DFT results

According to PBEsol, Y₃PdZn₂ [#123] has a V/N of 21 A^3/atom.

According to PET-OMat-S (machine-learned potential), V₂TiMoO₈ [#35] has a V/N of 11 A^3/atom.

According to PBEsol, InSb2 [P6/mmm] has a V/N of 27 A^3/atom.

According to r2SCAN, VWTi2C4 [C2/m] has a V/N of 10 A^3/atom.

At the PBEsol level, Au₄Bi₄O₄Se₃S [#44] shows a V/N of 19 A^3/atom.

At the r2SCAN level, Hf₃RhAu₂Al₃ [#189] shows a V/N of 18 A^3/atom.

At the SCAN+rVV10 level, BiInTeS₂ [#6] shows a V/N of 27 A^3/atom.

According to MACE-MPA-0 (machine-learned potential), CoPt₃ [#47] has a V/N of 15 A^3/atom. As measured, CoPt3 (Pm-3m) has a volume of 14.06 Å³/atom (diffraction).

According to r2SCAN+rVV10, Ca₂Ni₂Zn [#71] has a V/N of 19 A^3/atom.

According to LDA, Nb₂VC₂ [#127] has a V/N of 11 A^3/atom.

According to r2SCAN+D3(BJ), UTcC2 [Pnma] has a V/N of 12 A^3/atom.

According to rSCAN, Sr4SiGeO8 [Cmmm] has a V/N of 12 A^3/atom.

At the PET-OMat-S (machine-learned potential) level, Fe₆AlSi₅ [#71] shows a V/N of 11 A^3/atom.

According to HSE06, PdNi₂Ge₂Si [#99] has a V/N of 14 A^3/atom.

According to PBEsol, IrCo [#141] has a V/N of 12 A^3/atom.

At the r2SCAN level, In₅PAs₂Sb₂ [#119] shows a V/N of 30 A^3/atom.